First-principles data

Pt₂Li (space group Fd3̄m) | DFT-PBEsol | heat of formation: -0.37 eV per atom
AlTi₂B₂ (space group P6̄m2) | r2SCAN+rVV10 | heat of formation: -0.84 eV per atom
AgLiGe₂Te₃ (space group R3m) | r2SCAN, of the electrons alone, at long wavelengths | linear birefringence: 1.046 | RI: 5.120
CaSrSeS₃ (space group C2) | HSE06+D3 | theoretical min. direct gap: 2.92 eV | D_calc: 3.77 g/cm3 | E_hull (compound itself excluded from the hull): 59 meV atom⁻¹
K2Pd5Se6 (space group R-3m) | DFT (r2SCAN) | theoretical band-gap energy: 0.00 eV
LiAgNb2O6 (space group Cc) | r2SCAN+rVV10 | volume: 11.3 Å³/atom
Ta₂InS₄ (space group Imm2) | DFT (r2SCAN) | DOS at E_F: 0.32 per eV per atom
ThC2 (space group I4/mmm) | DFT (r2SCAN) | volume: 15.4 Å³/atom [experiment: ThC2 (C2/c): volume = 14.69 Å³/atom (diffraction)]
ordered Ga₁.₅Al₀.₅O₃ (space group R3) | hybrid DFT (HSE06) | theoretical band-gap energy: 5.27 eV [experiment: Ga1.5Al0.5O3 (alloy, monoclinic beta, C2/m): band gap = 5.15 eV (film, XPS energy loss onset)]
AgSb₅S₈ (space group P1̄) | r2SCAN, of the electrons alone, at long wavelengths | RI: 3.315 | linear birefringence: 0.667
PdGeS (space group Pbca) | DFT (r2SCAN) | net spin moment: 0.00 μ_B/atom
PdRb₂C₂ (space group Pbcn) | r2SCAN+rVV10 | net spin moment: 0.00 μ_B/atom
AuScGe (space group P6̄m2) | DFT (r2SCAN) | D_calc: 9.35 g/cm3 | E_hull (compound itself excluded from the hull): 17 meV atom⁻¹ | crystal binding energy relative to isolated atoms: 4.55 eV per atom | DOS at E_F: 0.13 per eV per atom
TlCdBaH (space group P4/nmm), wavelength: 633, thickness: 10 | r2SCAN, from the optical spectrum | free-carrier plasma energy: 3.84 eV
MgPbAgF₅ (space group Pm) | DFT (r2SCAN) | static dielectric constant: 12.7
CeNCl (space group P4/nmm) | the Bethe-Salpeter equation (on r2SCAN's bands) | Bethe-Salpeter binding energy E_b of the first singlet exciton: 0.456 eV | energy offset ΔE of the lowest optically bright exciton from the lowest singlet state: 0.000 meV | total oscillator strength of the lowest bright exciton: 0.70 per nm³ | singlet–triplet exchange splitting of the lowest exciton: 145.5 meV